formula & space group & case & functional & remark & result & experiment \\
\hline
Cs6CoZnCl10 & I-42m, No. 121 & uniaxial [110] strain of -1.6% & revPBE & - & maximum site-projected spin moment 2.432 μ_B & - \\
zinc-blende silicon carbide & - & under biaxial strain of -3% in the (110) plane & PBE+D4 & - & atomic volume 9.7 Å³/atom & unstrained SiC (F-43m): volume 10.35 Å³/atom (diffraction) \\
rhombohedral bismuth ferrite & R3c, No. 161 & - & revPBE & not the ground state & magnetic moment 0.78 μB per atom & BiFeO3 (perovskite): saturation moment per atom 0.01 μB (in a saturating field, 5 K, weak ferromagnetism of canted antiferromagnet, epitaxial film, SQUID magnetometry) \\
Sc2InGaSe6 & R3 & +3% biaxial strain in the (0001) plane & r2SCAN & - & strain energy 15.54 meV per atom; average in-plane stress (tensile positive) 3.384 GPa & - \\
hafnium ditelluride (HfTe2) & - & sheet, under an in-plane biaxial strain of +3% & PET-OMat-S (machine-learned potential) & without LO-TO splitting & highest optical phonon frequency at Γ 160 cm⁻¹ & - \\
NbWS2Te2 & P3m1, No. 156 & uniaxial [11-20] strain of +3% & PBE+D3(BJ) & - & atomic volume 21.7 Å³/atom & - \\
Ge3Si3N8 & R3 & +3% shear strain between [0001] and [11-20] & PBEsol & doubtful & harmonic mean of the directional hole effective masses 1.253 mₑ & - \\
ordered Ga0.5Al0.5As0.5Sb0.5 & R3m, No. 160 & - & PBEsol & without LO-TO splitting & highest optical phonon frequency at Γ 323 cm⁻¹ & - \\
PbGeSe3 & P3m1, No. 156 & +3% biaxial strain in (0001), no Poisson relaxation & rVV10 & - & density of electronic states g(E) within roughly 0.2 eV on either side of the Fermi level 0.539 states/eV per atom; average in-plane stress (tensile positive) 2.537 GPa & - \\
marcasite-type ruthenium diantimonide & - & under biaxial strain of +1% in the (001) plane & r2SCAN & without LO-TO splitting & highest optical phonon frequency at Γ 234 cm⁻¹ & - \\
HfWSi4 & P2/c, No. 13 & - & PBE & - & atomic volume 14.9 Å³/atom & - \\
BiSbSTe2 & R3m & - & optB88-vdW & - & formation enthalpy -0.27 eV atom⁻¹ & - \\
Mo4SeS7 & Cm & - & r2SCAN & doubtful: it includes the strain energy of another functional's geometry & formation enthalpy -0.94 eV atom⁻¹ & - \\
SrNb3S6 & R3m, No. 160 & - & MACE-MPA-0 (machine-learned potential) & - & elastic stiffness coefficient c11 160.5 GPa; elastic stiffness coefficient c12 68.16 GPa; elastic stiffness coefficient c13 33.88 GPa; elastic stiffness coefficient c33 162.8 GPa; elastic stiffness coefficient c44 -12.78 GPa & - \\
zinc-blende ZnSe & F-43m, No. 216 & - & PBE+D4 & - & formation enthalpy -0.67 eV atom⁻¹ & formation enthalpy -38 kcal/mol (298 K) \\
Ge2SeTe & R-3m & - & PBE & - & calculated minimum vertical band gap 0.156 eV & - \\
ordered CdBeS1.5Te0.5 & P3m1, No. 156 & - & HSEsol & - & calculated minimum vertical band gap 0.316 eV & - \\
W3MoCrN5 & P3m1, No. 156 & uniaxial [0001] strain of -1% & PBEsol & - & mean strain normal to the load axis 0.302 % & - \\
ordered Ge0.125Si0.875 & P-4m2, No. 115 & under biaxial strain of -1% in the (001) plane & GFN1-xTB (tight binding) & doubtful: the gap is so narrow that the bands may be inverted & electron effective mass m* 0.35 mₑ & - \\
GeSc2SeTe3 & Imm2 & +4.5% biaxial strain in the (100) plane & r2SCAN & - & harmonic mean of the directional hole effective masses 0.204 mₑ; strain energy 32.41 meV per atom; average in-plane stress (tensile positive) 3.491 GPa & - \\
AlB3N4 & Imm2 & - & LDA & doubtful: it includes the strain energy of another functional's geometry & formation enthalpy -1.14 eV atom⁻¹ & - \\
ordered Sn0.5Si0.5O2 & Cmmm, No. 65 & under biaxial strain of -0.5% in the (001) plane & HSE06 & - & calculated bandgap 4.11 eV & - \\
Pb2SSe & Amm2 & - & PET-MAD-S 1.6 (machine-learned potential) & doubtful: it includes the strain energy of another functional's geometry & formation enthalpy -0.65 eV atom⁻¹ & - \\
NaCl-type rubidium bromide & - & - & GW (G0W0@PBE) & - & calculated bandgap 6.74 eV & band gap 7.4 eV (rocksalt) \\
ordered Zn0.5Cd0.5Ni2O4 & F-43m, No. 216 & - & PBE & - & magnetic moment 0.29 μB per atom & - \\
GeSiN2O & Cm, No. 8 & under biaxial strain of -1.5% in the (001) plane & PBEsol & - & strain energy 5.184 meV per atom; average in-plane stress (tensile positive) -3.961 GPa & - \\
cubic sodium tantalate & - & - & HSE06@PBE & - & calculated bandgap 4.04 eV & NaTaO3 (orthorhombic, Pnma): band gap 4.1 eV (direct) \\
Ca2AsF & P-3m1, No. 164 & - & PBEsol & - & atomic volume 23.0 Å³/atom & - \\
Fe7Ru & P-6m2, No. 187 & pressure: 4 GPa & LDA & - & calculated bandgap 0.00 eV & - \\
CsHgFeF6 & Imma, No. 74 & - & PBE+U & - & maximum site-projected spin moment 4.410 μ_B & - \\
matlockite-type bismuth oxide iodide & - & - & HSE06@PBE & - & calculated bandgap 2.34 eV & band gap 1.86 eV \\
HfCSi4N8 & Pm & - & GFN1-xTB (tight binding) & - & atomic volume 11.0 Å³/atom & - \\